DFT results

formula, symmetry, system, method, remark, volume [A^3/atom], measured
ZrTiFeAl3, "R3m, No. 160", -, PET-OMat-S (machine-learned potential), -, 16.0, -
Mg2PtZn3, "R-3m, No. 166", -, PET-OMat-S (machine-learned potential), -, 16.4, -
La5Nb2O12, "C2/m, No. 12", -, r2SCAN, -, 15.6, -
CaHfO3 (calcium hafnate), "R-3, No. 148", -, r2SCAN, -, 13.5, -
HgGa4Sb4Te, "R3m, No. 160", -1% uniaxial strain parallel to [11-20], HSE06, -, 29.9, -
Ba2CuAgCd2S5, "Cm, No. 8", "(001) biaxial strain, ε = +2.25%", PBEsol, -, 23.2, -
NbV5In2, I4/mmm, -, r2SCAN-L, -, 16.0, -
Mg4ZnO5, "I4/m, No. 87", -, SevenNet-l3i5 (machine-learned potential), -, 9.8, -
Ba2Ga3Si, "P6/mmm, No. 191", "(11-20) biaxial strain, ε = -1%", HISS, -, 27.3, -
Sc2SnS4, "C2/m, No. 12", -, LDA, -, 22.1, -
ZnAl2Se4 (zinc aluminum selenide), "I-42m, No. 121", "(110) biaxial strain, ε = -2%", HISS, -, 23.1, unstrained ZnAl2Se4 (I-4): volume = 23.58 Å³/atom (diffraction)
BaSrV2O7, "C2, No. 5", -, r2SCAN, -, 17.3, -
TaPt5, C2/m, -3% biaxial strain in the (001) plane, MACE-MPA-0 (machine-learned potential), -, 15.5, -
Ba2IrZnO6, "Fm-3m, No. 225", under 3 GPa, r2SCAN, not the ground state, 13.0, -
Cu4As, I4/m, +1.2% uniaxial strain along [110], r2SCAN, -, 12.5, -
Ir6SiGe, I-42m, +2.25% uniaxial strain along [001], r2SCAN+SOC, -, 14.1, -